DFT results

With LDA, we obtain for Cd2GeZnSe4 in Amm2 (at 6 GPa) a theoretical band gap E_g of 0.0 eV.

With PBEsol, we obtain for HfO2 in P42/nmc (-3.6% biaxial strain in the (001) plane) a theoretical minimum vertical band gap of 4.498 eV. Experiment gives unstrained HfO2 (phase not stated) a smallest direct gap of 5.9 eV.

Calculations on AlBN2 in Amm2, #38 (at 6 GPa) with HSE06@PBE yield a theoretical band gap E_g of 4.0 eV.

Calculations on orthorhombic PtSi in Pnma with r2SCAN yield an average volume per atom of 15 A^3/atom. As measured, PtSi (Pnma) has a volume of 14.95 Å³/atom (diffraction).

With PBE, we obtain for MgCd2SSe2 in Imm2 (-2.4% biaxial strain in the (001) plane) a strain energy E_s of 4.890 meV atom⁻¹ and a mean in-plane stress σ_∥ (positive = tensile) of -1.165 GPa.

With PBEsol, we obtain for Tl2CO in P3m1, #156 a ρ of 9.947 g/cm3, a mean NN distance of 2.263 Å, a cell length a of 3.773 Å, a c lattice constant of 5.914 Å and an average distance from the Tl site to its 4 nearest neighbors of 2.287 Å.

Calculations on a sheet of GeSnSe4 (+3.2% biaxial strain in its plane) with PBE0@PBE yield an ionization potential of 7.0 eV.

Calculations on Pt5Ni3Ge2Si6 in Pm, #6 with PBE yield an average volume per atom of 15 A^3/atom.

With rev-vdW-DF2, we obtain for HfPtS2Se2 in P3m1, #156 an average volume per atom of 22 A^3/atom.

With PBE, we obtain for ordered Ga0.5Al0.5P0.5Sb0.5 in R3m, #160 (+2% biaxial strain in the (0001) plane, other dimensions held) a strain energy E_s of 8.764 meV atom⁻¹ and a mean in-plane stress σ_∥ (positive = tensile) of 2.752 GPa.

With PET-OMAD-S (machine-learned potential), we obtain for Ti2TaMoSi4 in Pmm2 a formation enthalpy of -0.5 eV/atom.

Calculations on ordered Sn0.75Si0.25O2 in Cmmm, #65 (+1% uniaxial strain along [001]) with PBE (remark: doubtful) yield a direction-averaged optical dielectric constant of 4.584 and a mean long-wavelength refractive index of 2.141.

With revPBE+D3, we obtain for Ga7P5As2 in R3m an average volume per atom of 22 A^3/atom.

With PBE, we obtain for ZrTa3Si4 in Pmm2 (at 8 GPa) a D(E) averaged from about 0.2 eV below to about 0.2 eV above E_F of 0.402 states/eV per atom.

With PBEsol, we obtain for SrTiSi2 in Pmc21 (at 8 GPa) a theoretical band gap E_g of 0.0 eV.

With MACE-MPA-0 (machine-learned potential), we obtain for Ta6WC7 in C2/m, #12 (remark: without LO-TO splitting) a highest optical phonon frequency at Γ of 610 1/cm.

With PBEsol, we obtain for Na6CSe in P-6m2, #187 an average volume per atom of 22 A^3/atom.

With PBE+D3(BJ), we obtain for InGaTe2 in P-6m2 a formation enthalpy of -0.3 eV/atom.

With MACE-MPA-0 (machine-learned potential), we obtain for PtIrAlAs in Pmn21, #31 (remark: without LO-TO splitting) a highest optical phonon frequency at Γ of 301 1/cm.

Calculations on InAlO3 in P63/mmc, #194 (+2% biaxial strain in the (0001) plane) with PBEsol yield a CBM effective mass of 0.26 m_0.

Calculations on ZrTi4Nb3N8 in R3m, #160 (+2% uniaxial strain along [0001]) with LDA yield an average transverse strain of -0.641 %.

Calculations on Pt2HgS3 in P-3m1 (on the lattice of Pt2HgSe3) with LAK yield a D(E) averaged from about 0.4 eV below to about 0.4 eV above E_F of 0.207 states/eV per atom.

Calculations on Mn2Co3Ni3 in Pmm2, #25 (+2.25% shear strain between [100] and [001]) with PBEsol yield a total magnetic moment per atom of 0.9 μB per atom.

With PBE, we obtain for MgPb2S2Se in Imm2 a hole conductivity effective mass (directional harmonic mean) of 0.344 m_0.